DFT results

4H-SnS2 by PBE+D3(BJ) => unit cell dimension a 3.666 angstrom, c-axis length 11.63 angstrom, mass density 4.483 g/cc, mean NN distance 2.582 angstrom [experiment: a = 3.65, c = 11.8 Å (berndtite-4H); SnS2 (α): density 4.5 g/cm³]
MgZnO2 (space group P3m1, trigonal), uniaxially strained by -0.75% along [11-20] by rigid-ion Morse (force field) => strain energy 0.196 meV/atom, uniaxial stress (tension positive) -0.707 GPa
WMoSe4 (space group P-6m2), +3% biaxial strain in the (0001) plane, other dimensions held by PET-MAD-S 1.6+D3(BJ) (machine-learned potential) (remark: without LO-TO splitting) => highest Γ-point phonon frequency 342 cm-1
Ba2FeNbO6 (space group P4/mmm) by HSEsol (remark: not the ground state) => calculated Eg 0.0 eV
Pt2IrNiSi4 (space group Pm, monoclinic), uniaxially strained by +3% along [001] by PET-MAD-S 1.6 (machine-learned potential) => V/N 14 Å^3/atom
TiTa (space group Cmmm, orthorhombic) by DFT-PBEsol => D(EF) 1.734 states/eV per atom, avg. Fermi velocity vF 3.696 10⁵ m/s, shear modulus (VRH average) 43.04 GPa, Hill-averaged Young's modulus 118.4 GPa, VRH Poisson's ratio 0.376, longitudinal sound velocity vl (polycrystalline) 4.405 km s⁻¹
Pb2FeTaO6 (space group Pmm2, orthorhombic) by DFT-PBE (remark: not the ground state) => enthalpy of formation -1.8 eV atom⁻¹
Sn4HfGe3 (space group P3m1, trigonal) by DFT (LDA) => enthalpy of formation 0.3 eV atom⁻¹
TiMo4 (space group R-3m, rhombohedral) by DFT-PBEsol => calculated Eg 0.0 eV
spinel CdIn2O4 by SevenNet-0 (machine-learned potential) => V/N 14 Å^3/atom [experiment: volume 13.75 Å³/atom (diffraction)]
Ge4SeTe3 (space group P4/mmm, tetragonal) by DFT-PBEsol => V/N 25 Å^3/atom
PbBr2, two-dimensional (2D) nanosheet by DFT-PBE (remark: doubtful) => harmonic mean of the directional hole effective masses 2.414 m_e
VTi3Si2Ge2 (space group Pmmm, orthorhombic) by PET-MAD-S 1.6 (machine-learned potential) => enthalpy of formation -0.4 eV atom⁻¹
Sr2ZrTiO6 (space group P4/mmm, tetragonal) by DFT-PBE => enthalpy of formation -3.2 eV atom⁻¹
Sc2InAlO6 (space group R3), -2% biaxial strain in the (0001) plane by DFT (LDA) (remark: doubtful) => harmonic mean of the directional hole effective masses 2.523 m_e
Hg2SSe (space group P3m1, trigonal), uniaxially strained by +1.5% along [0001] by DFT-PBE => V/N 29 Å^3/atom